Computed values

Q: What does SevenNet-0 (machine-learned potential) give for IrPdSi2 in Pmn21 (remark: doubtful: it relaxed to a cell whose proportions differ from the given one's by over 8%)?
A: The compression modulus is 143 GPa.

Task: estimate the DFT (PBEsol) result for AlAs5In5P in Pmm2.
Answer: polycrystalline longitudinal sound velocity 4.322 km/s, aggregate shear-wave velocity VS 2.350 km/s and Debye temperature from elastic constants 260.9 K

Q: What does DFT (PBEsol) give for the neutral F_i defect in HfO8Zr3 in I-42m (24-atom cell, from the pure elements) (remark: doubtful: it includes the strain energy of another functional's geometry)?
A: The defect formation enthalpy ΔHf is 0.2 eV.

Task: estimate the PBE+D3(BJ) result for In2SSe in P3m1.
Answer: calculated VBM–CBM gap 0.5 eV

Q: What does HSE06@PBE give for HfZrO4 (hafnium zirconate) in I41/a?
A: The calculated VBM–CBM gap is 6.3 eV.

Task: estimate the r2SCAN meta-GGA result for wurtzite AlAs in P63mc.
Answer: atomic volume 23 Å³ per atom
In experiments on AlAs (F-43m), the volume is 22.67 Å³/atom (diffraction).

Q: What does DFT (PBEsol) give for the (110) surface plane of zinc-blende GeSi (7.9 Å film, hydrogen-capped)?
A: The ionisation energy is 4.6 eV.

Q: What does PBE+D3(BJ) give for the neutral V_Te defect (site 1 of 5) in BiSb3SeTe5 in Cm (30-atom cell)?
A: The mean outward NN displacement Δr around the defect is -0.153 angstrom and the largest host-atom relaxation distance is 0.159 angstrom.